DFT results

Fe2CoSn (F-43m)
functional: BEEF-vdW
electronic DOS in a window of about ±0.2 eV centered on the Fermi energy: 0.781 states/eV per atom
Fermi-surface average of v_F: 3.138 10⁵ m/s
spin polarization ratio near the Fermi energy: -38.84 %
G_H: 59.34 GPa
Hill-averaged Young's modulus: 157.1 GPa
elastic constant C11: 185.2 GPa

triclinic ordered Sn₀.₂₅Ge₀.₇₅O (P1), (001) biaxial strain, ε = +2.25%
functional: r²SCAN
calculated energy band gap: 1.8 eV

tetragonal magnesium yttrium silicide (Mg₂YSi₂) (P4/mmm), (001) biaxial strain, ε = +0.8%
functional: HSE
lowest q = 0 optical phonon frequency ν_opt (minus sign if imaginary): 141.4 cm^-1

MgAgIn (F-43m)
functional: HSE
electronic DOS in a window of about ±0.2 eV centered on the Fermi energy: 0.338 states/eV per atom
Fermi-surface average of v_F: 13.29 10⁵ m/s

MgTaN2 (R-3m)
functional: HSE
elastic constant C13: 102.8 GPa
elastic constant C33: 456.7 GPa
elastic constant C44: 132.9 GPa
ν (Hill average): 0.216
speed of sound (longitudinal, polycrystalline): 7.025 km s⁻¹
transverse elastic wave velocity in the polycrystal: 4.226 km s⁻¹

monoclinic Au₂HgSiS₂Se₂ (C2)
functional: HSE
remark: without LO-TO splitting
top zone-centre optical mode: 497 cm^-1

monoclinic SrCa₃Sb₄N₄ (Cm)
functional: r²SCAN
electronic DOS in a window of about ±0.4 eV centered on the Fermi energy: 0.070 states/eV per atom
highest Γ-point phonon frequency of the simulation cell: 641.1 cm^-1
excess enthalpy over a mechanical mixture of P21/m CaSbN and P21/m SrSbN: 10.75 meV/atom

h-boron nitride (P6₃/mmc), P = 2 GPa
functional: r2SCAN0
calculated lowest direct band-gap energy E_dir: 6.998 eV
observed: BN (hexagonal (h-BN), P63/mmc): smallest direct gap = 6.45 eV (film, doped, 300 K, photocurrent excitation spectroscopy)

orthorhombic strontium lanthanum silver selenide (SrLaAgSe₃) (Cmcm)
functional: GGA-PBEsol
harmonic average of the effective mass of holes over crystal directions: 0.488 mₑ

tetragonal Mg-Pt-Sn compound MgPt₆Sn (P4/mmm)
functional: MS2
heat of formation: -0.5 eV/atom

LaOH (F-43m)
functional: r²SCAN
average high-frequency dielectric constant: 4.487
n_avg (long-wavelength limit, mean over directions): 2.118
optical birefringence (extraordinary minus ordinary): 0.000

infinite-layer CaCuO₂, uniaxial [100] strain of +2%
functional: GGA-PBEsol
electronic DOS in a window of about ±0.2 eV centered on the Fermi energy: 0.179 states/eV per atom
Fermi-surface average of v_F: 6.613 10⁵ m/s
E_strained − E_unstrained: 3.341 meV/atom
uniaxial tensile stress (negative in compression): 4.542 GPa

YLiSe2 (P-3m1)
functional: HSE
calculated lowest direct band-gap energy E_dir: 3.050 eV

rhombohedral Sn₃SeS₅ (R3)
functional: DSH
calculated energy band gap: 2.4 eV

tetragonal MgGeP₂ (magnesium germanium phosphide) (I4̄2d), [100], [001] shear strain component = +0.75%
functional: HSE
remark: without LO-TO splitting
top zone-centre optical mode: 393 cm^-1

tetragonal Rh-Pd-Sn compound Rh₂PdSn (I4/mmm)
functional: PET-MAD-S 1.6 (machine-learned potential)
heat of formation: -0.3 eV/atom

tetragonal La-Cu-Zn-Ga compound LaCuZnGa₂ (I4̄m2)
functional: HSEsol
electronic DOS in a window of about ±0.2 eV centered on the Fermi energy: 0.318 states/eV per atom

CaCdOSe (P63mc)
functional: GGA-PBEsol
remark: doubtful
average high-frequency dielectric constant: 5.896
n_avg (long-wavelength limit, mean over directions): 2.428

triclinic K₂Ca₂I₅Br (P1)
functional: GGA-PBEsol
electron effective mass: 0.32 mₑ

orthorhombic yttrium aluminum silicide (Y₂AlSi₂) (Immm), (001) biaxial strain, ε = +0.5%
functional: HSE
cell volume per atom: 20 Å3/atom
observed: unstrained Y2AlSi2 (Immm): volume = 20.17 Å³/atom (diffraction)

trigonal silver thorium bromide (Ag₂ThBr₆) (P3̄1m)
functional: BEEF-vdW
remark: without LO-TO splitting
top zone-centre optical mode: 170 cm^-1

hexagonal niobium zinc gallium carbide (Nb₄ZnGaC₂) (P6̄m2)
functional: N12
electronic DOS in a window of about ±0.2 eV centered on the Fermi energy: 0.391 states/eV per atom

AsSCl (P21/m)
functional: MACE-MPA-0+D3(BJ) (machine-learned potential)
remark: without LO-TO splitting
top zone-centre optical mode: 341 cm^-1

CdI2-type zirconium ditelluride, uniaxial [11̄00] strain of +3%
functional: rVV10
lowest q = 0 optical phonon frequency ν_opt (minus sign if imaginary): 96.30 cm^-1

monoclinic cesium lithium magnesium sulfide (CsLiMgS₂) (C2/m)
functional: GGA-PBEsol
electron effective mass: 0.33 mₑ

tetragonal strontium rhodium germanide (SrRhGe₃) (I4mm)
functional: AM05
cell volume per atom: 20 Å3/atom

rhombohedral potassium tin arsenide (KSnAs) (R3m)
functional: GGA-PBEsol
θ_D from the mean sound velocity: 219.5 K

tetragonal Be-Os-Sn compound BeOsSn (I4mm)
functional: PET-OMat-S (machine-learned potential)
lowest q = 0 optical phonon frequency ν_opt (minus sign if imaginary): 106.2 cm^-1

orthorhombic Pb₅Si₂C (Cmm2)
functional: r²SCAN
cell volume per atom: 27 Å3/atom

hexagonal lithium strontium arsenide (LiSrAs) (P6̄m2)
functional: PET-OMat-S (machine-learned potential)
G_H: 24.70 GPa
Hill-averaged Young's modulus: 60.39 GPa
elastic constant C11: 83.09 GPa
elastic constant C12: 21.09 GPa
elastic constant C13: 10.10 GPa
elastic constant C33: 78.69 GPa

rhombohedral titanium selenide (Ti₃Se) (R3̄c)
functional: vdW-DF2
electronic DOS in a window of about ±0.2 eV centered on the Fermi energy: 1.643 states/eV per atom

cubic V-Rh-Pd compound V₆RhPd (Pm3̄)
functional: SevenNet-0 (machine-learned potential)
heat of formation: -0.2 eV/atom